First-principles data

Q: What does LDA give for SiO2 (Fd-3m, #227) (+2.4% uniaxial deformation along [111])?
A: The calculated minimum direct band gap is 6.343 eV.
Measurements on unstrained SiO2 (P42/mnm) find an optical gap of 8.75 eV (single crystal, 290 K, optical absorption threshold).

Q: What does PBEsol give for a 2D form of GeSb2Te4 (+0.5% in-plane uniaxial strain perpendicular to the shortest lattice vector) (remark: doubtful)?
A: The CBM depth below vacuum is 4.2 eV.

Q: What does PBEsol give for CoS (P6_3/mmc, #194) (at 2 GPa)?
A: The lattice parameter along the a axis is 3.299 Å, the c-axis length is 5.025 Å, the density is 6.381 g/cm^3, the nearest-neighbor distance averaged over all atoms is 2.282 Å and the S-site bond length averaged over the 6 nearest neighbours is 2.282 Å.
In experiments on CoS (NiAs type, P63/mmc) at ambient pressure, a = 3.385, c = 5.213 Å. In experiments on CoS (P63/mmc) at ambient pressure, the density is 5.95 g/cm³.

Q: What does MACE-MPA-0 (machine-learned potential) give for BaLa2HfO6 (R32, #155)?
A: The minimum optical phonon frequency ω_min at the Γ point (imaginary modes negative) is -249.6 cm^-1.

Task: estimate the r²SCAN+D3(BJ) result for ordered NbS0.5SeTe0.5 (P3m1, #156).
Answer: volume per atom 23 Å3/atom

Q: What does PBEsol give for NaMg4LaP4 (P2/m)?
A: The minimum optical phonon frequency ω_min at the Γ point (imaginary modes negative) is 104.9 cm^-1.

Task: estimate the PBE result for RhPtCu6 (P-6m2, #187).
Answer: average DOS within approximately ±0.2 eV of the Fermi level 0.575 states/eV per atom

Task: estimate the r2SCAN result for stannite-type Cu2FeGeSe4.
Answer: volume per atom 22 Å3/atom

Q: What does r2SCAN give for stannite-type Cu2HgGeS4 ((001) plane strained biaxially by +2.25%, remaining dimensions unchanged)?
A: The minimum optical phonon frequency ω_min at the Γ point (imaginary modes negative) is 45.72 cm^-1.

Task: estimate the PBEsol result for CoAu2AgSn4 (P2/m, #10) (+0.5% uniaxial deformation along [010]).
Answer: longest center-to-vertex distance in the Ag coordination polyhedron 2.825 Å and average strain perpendicular to the loading direction -0.183 %

Q: What does GFN1-xTB (tight binding) give for Bi2Te (P-3m1) (+1.5% biaxial strain in the (0001) plane)?
A: The E_strain is 2.343 meV per atom and the average in-plane normal stress (+ tensile, − compressive) is 0.671 GPa.

Task: estimate the PBEsol result for ZrTeO5 (Amm2, #38).
Answer: volume per atom 14 Å3/atom

Task: estimate the PBE result for BaCuB2O5 (C2, #5) (+4.5% (001) biaxial strain).
Answer: lattice parameter along the a axis 6.786 Å, unit-cell parameter b 9.670 Å, c-axis length 3.911 Å, density 3.946 g/cm^3, nearest-neighbor distance averaged over all atoms 1.597 Å and shortest bond length from Cu to its first coordination sphere 1.984 Å
Experiment gives BaCuB2O5 (C2) a = 6.485, b = 9.165, c = 3.971 Å (on the paper's own axes).

Q: What does PBEsol give for B20 CoSi (-0.5% (001) biaxial strain)?
A: The E_strain is 0.819 meV per atom and the average in-plane normal stress (+ tensile, − compressive) is -2.249 GPa.

Q: What does PBE+D3(BJ) give for In3PAs2 (I-4m2, #119)?
A: The formation enthalpy is -0.2 eV/atom.

Task: estimate the PBE+U result for BaSrTi2O6 (P4mm).
Answer: average electron effective mass 0.71 m_e